{"formula": "orthorhombic cobalt ditelluride(120) surface", "sg": "Pnnm", "xc": "r2SCAN", "electron work function [eV]": 4.88}
{"formula": "FeSi2", "sg": "P4/mmm", "case": "(110) surface", "xc": "r2SCAN", "electron work function [eV]": 4.96, "experiment": "FeSi2 (Cmce): work function 4.7 eV (film, ultraviolet photoelectron spectroscopy)"}
{"formula": "hexagonal Ru2B(20-21) surface", "sg": "P63/mmc", "xc": "r2SCAN", "electron work function [eV]": 4.91}
{"formula": "LiLaMg2", "sg": "Fm-3m", "case": "(110) surface", "xc": "r2SCAN", "electron work function [eV]": 2.91}
{"formula": "orthorhombic LaPtGe2(150) surface", "sg": "Immm", "xc": "r2SCAN", "electron work function [eV]": 3.67}
{"formula": "hexagonal Cu3Sn2Sb(21-30) surface", "sg": "P63/mmc", "xc": "r²SCAN+rVV10", "electron work function [eV]": 4.42}
{"formula": "cubic W3Mo(221) surface", "sg": "Pm-3n", "xc": "r²SCAN+rVV10", "electron work function [eV]": 4.43}
{"formula": "orthorhombic VNiPt2(001) surface", "sg": "Pmmn", "case": "non-spin-polarized", "xc": "r2SCAN", "electron work function [eV]": 5.21}